Crystal & Symmetry & System & Functional & Result & expt. \\
\hline
Zn4SSe3 & I-42m & +2% uniaxial strain along [001], other dimensions held & r2SCAN meta-GGA & calculated smallest direct gap 1.933 eV & - \\
Ga$_2$AlAsTe$_3$ & Cm & - & HSE06 hybrid DFT & calculated smallest direct gap 0.783 eV & - \\
Mg$_2$ZnO$_3$ & Cmcm & - & N12-SX & calculated smallest direct gap 5.481 eV & - \\
Sn2OFBr & Cmme & +5.4% shear strain between [010] and [001] & DSH & calculated smallest direct gap 3.108 eV & - \\
GeSi$_3$ & P3m1 & (0001) plane strained biaxially by +2.4%, remaining dimensions unchanged & HSE06 hybrid DFT & calculated smallest direct gap 0.999 eV & - \\
high-pressure clinoenstatite (MgSiO$_3$) & C2/c & - & r2SCAN meta-GGA & calculated smallest direct gap 5.707 eV & MgSiO3 (enstatite, Pbca): band gap = 8.8 eV (300 K, normal-incidence specular reflectance) \\
YSc$_2$GaN$_4$ & Cmmm & -1.6% equibiaxial strain in (001) & r2SCAN meta-GGA & calculated smallest direct gap 0.786 eV & - \\
LaC$_3$O$_6$H$_3$ & R3m & constrained to the LuC$_3$O$_6$H$_3$ lattice & DD-RSH-CAM & calculated smallest direct gap 8.288 eV & - \\
dehydroxylated pyrophyllite (Al$_2$Si$_4$O$_{11}$) & P-1 & +1.5% equibiaxial strain in (001) & TM & calculated smallest direct gap 4.170 eV & - \\
BaHfSb$_2$O$_8$ & P-3m1 & - & HISS+SOC & calculated smallest direct gap 5.303 eV & - \\
hexagonal BN & - & +1.2% [1-100] uniaxial strain & GW (G₀W₀@HSE06) & calculated smallest direct gap 6.831 eV & BN (hexagonal layered, P63/mmc): smallest direct gap = 6.36 eV (film, 300 K, photocurrent excitation spectroscopy) \\
CdBi2HfO6 & R3 & - & HSE06 hybrid DFT & calculated smallest direct gap 4.411 eV; hole mass (harmonic mean over directions) 1.881 m_e & - \\
CsKRb$_2$Ag$_4$Te$_4$ & I4mm & - & HSE06 hybrid DFT & calculated smallest direct gap 1.636 eV & - \\
Ga3AlP3As & Pmm2 & - & DD-RSH-CAM & calculated smallest direct gap 2.273 eV & - \\
InAlMo$_2$O$_8$ & P-3m1 & +1% equibiaxial strain in (0001) & DD-r2SCANH & calculated smallest direct gap 5.193 eV & - \\
ScGe$_2$GaSeS$_4$ & Cm & constrained to the ScGe$_2$SbSeS$_4$ lattice & HSE06 hybrid DFT & calculated smallest direct gap 1.409 eV & - \\
InB$_3$N$_4$ & P-43m & - & GFN1-xTB (tight binding) & calculated smallest direct gap 3.892 eV & - \\
N$_2$S$_3$O & Cc & - & HSE06+D3(BJ) & calculated smallest direct gap 3.188 eV & - \\
InAl$_3$P$_2$Sb$_2$ & Cm & - & r2SCAN meta-GGA & calculated smallest direct gap 1.439 eV & - \\
β-GaS & P6$_3$/mmc & +2.25% [0001] uniaxial strain & DD-r2SCANH & calculated smallest direct gap 3.332 eV & unstrained GaS (P63/mmc): smallest direct gap = 2.8 eV (298 K, approximate one-photon absorption edge) \\
SnHgS2 & P3m1 & +1.5% uniaxial strain along [11-20], other dimensions held & B3LYP & calculated smallest direct gap 1.838 eV & - \\
MgZnSe$_2$ & P-4m2 & at 6 GPa & DFT (PBEsol) & calculated smallest direct gap 2.088 eV & - \\
ScAl$_2$N$_3$ & P-6m2 & -1.5% [1-100] uniaxial strain & DSH & calculated smallest direct gap 4.074 eV & - \\
vacancy-ordered double perovskite Cs$_2$TeCl$_6$ & - & - & DD-r2SCANH & calculated smallest direct gap 4.935 eV & - \\
AuAlO$_2$ & Pna2$_1$ & - & OFR2 & calculated smallest direct gap 0.689 eV & - \\
Cs$_2$Cd$_2$SSe$_2$ & C2/m & +1% equibiaxial strain in (100) & GW (G₀W₀@r2SCAN) & calculated smallest direct gap 2.667 eV & - \\
half-Heusler TiPtGe & F-43m & +3% biaxial strain in the (110) plane, other dimensions held & DFT (PBEsol) & calculated smallest direct gap 1.546 eV & - \\
BaMgTe2 & Cmcm & - & evGW0@r2SCAN & calculated smallest direct gap 2.886 eV & - \\
RbNaTl$_2$BrCl$_3$ & Pm & - & DFT-LDA & calculated smallest direct gap 3.077 eV & - \\
In$_3$GaP$_3$Sb & R3m & +3% [1-100] uniaxial strain & HSE06 hybrid DFT & calculated smallest direct gap 0.534 eV; energy relative to the unstrained cell 7.002 meV/atom; uniaxial stress, positive in tension 2.845 GPa & - \\
SrPbS$_2$O$_8$ & P-3m1 & - & HSE06 hybrid DFT & calculated smallest direct gap 5.662 eV & - \\
GeS2 & Pna21 & - & HSE06 hybrid DFT & calculated smallest direct gap 3.554 eV & - \\